| crystal | symmetry | method | V/N [Å³ per atom] | measured |
|---|---|---|---|---|
| Rb$_{2}$Ag$_{2}$GeS$_{4}$ | C2/c | r²SCAN+rVV10 | 26 | volume = 26.06 Å³/atom (296 K, diffraction) |
| La$_{2}$Pt$_{4}$AuGe$_{3}$ | P$\bar{4}$m2 | r²SCAN | 20 | - |
| Pt$_{2}$ZnAl | P4/mmm | r²SCAN | 14 | - |
| Ba2Pd6PtP | C2/m | r²SCAN | 21 | - |
| Sc$_{3}$TiSb$_{4}$ | Cmmm | r²SCAN | 25 | - |
| Cs3Er3US8 | R-3m | r²SCAN+rVV10 | 30 | - |
| Ba4Zn2Ga | R-3m | r²SCAN | 39 | - |
| Rh2IrIn3 | Cmmm | r²SCAN | 17 | - |
| HfPt$_{2}$Zn$_{3}$ | P6/mmm | r²SCAN | 16 | - |
| LuPu$_{2}$O$_{6}$ | Immm | r²SCAN+U | 13 | - |
| Nd$_{2}$Mo$_{4}$O$_{15}$ | P$\bar{1}$ | r²SCAN | 16 | volume = 15.67 Å³/atom (diffraction) |
| ordered Cs$_{0.875}$Na$_{0.125}$Si | Pa$\bar{3}$ | r²SCAN | 39 | - |